SevenNet-l3i5+D3(BJ) (machine-learned potential) predicts that rhombohedral RbO₃Cl (No. 160) has a volume of 17.8 Å³/atom. Measurements on it find a volume of 17.51 Å³/atom (diffraction). PBE gives α-Sn (No. 227) (+1.2% equibiaxial strain in (111)) a volume of 37.1 Å³/atom. In the lab, unstrained Sn (Fd-3m) shows a volume of 34.19 Å³/atom (diffraction).